DFT results

Q: What does r2SCAN+rVV10 give for ZrHfSe2Te2 (P2/m) (+3% uniaxial strain along [100], other dimensions held)?
A: The avg. NN distance r_NN is 2.747 angstrom, the smallest first-neighbour distance of zirconium is 2.703 angstrom and the longest center-to-vertex distance in the Zr coordination polyhedron is 2.904 angstrom.

Task: estimate the PET-OMAD-S+D3(BJ) (machine-learned potential) result for carbon tetrafluoride (#15) (at 2 GPa).
Answer: mean atomic volume 11.3 Å^3/atom
Experimentally, CF4 (C2/c) at ambient pressure has a volume of 13.28 Å³/atom (diffraction).

Task: estimate the mBEEF result for Ta2Ru4CoNi (#123) (-1% uniaxial strain along [001]).
Answer: mean atomic volume 13.3 Å^3/atom

Task: estimate the HLE17 result for AlBNSb (P3m1).
Answer: electronic density of states near the Fermi level (within about 0.4 eV) 0.236 states/eV per atom

Task: estimate the DFT (PBEsol) result for BaAgIn6 (P4/mmm).
Answer: electronic density of states near the Fermi level (within about 0.2 eV) 0.284 states/eV per atom, G_Hill 20.70 GPa, modulus of elasticity (Hill average) 54.08 GPa, elastic stiffness coefficient c11 68.58 GPa, elastic stiffness coefficient c12 30.66 GPa and elastic stiffness coefficient c13 35.45 GPa

Q: What does DFT (LDA) give for InGaSb2 (#156)?
A: The min. optical phonon freq. at Γ (imag. as negative) is 33.15 cm^-1.

Q: What does AM05 give for gallium niobate (#1) (remark: doubtful: it includes the strain energy of another functional's geometry)?
A: The formation energy per atom is -2.40 eV/atom.

Task: estimate the DFT (r2SCAN) result for BiNbO4 (C2/c) (+1.5% biaxial strain in the (010) plane, other dimensions held).
Answer: strain energy 5.954 meV/atom and avg. in-plane stress (+ = tension) 5.061 GPa

Task: estimate the DFT (r2SCAN) result for CaGaP2O8 (#12).
Answer: reflectance at 589 nm 3.030 %, n(589 nm) 1.365, optical constant k at λ = 589 nm 0.194, n(193 nm) 1.800 and optical constant k at λ = 193 nm 0.003

Task: estimate the DFT (PBEsol) result for sodium iron trifluoride (#63).
Answer: mean atomic volume 11.4 Å^3/atom
Measurements on it find a volume of 11.95 Å³/atom (300 K, diffraction).

Task: estimate the DFT (LDA) result for NpAl3 (Pm-3m) (+4.5% uniaxial strain along [110]) (remark: not the ground state).
Answer: magnetization M 0.92 μB/atom

Q: What does DFT (PBEsol) give for NbVO5 (P4/nmm)?
A: The formation energy per atom is -2.56 eV/atom.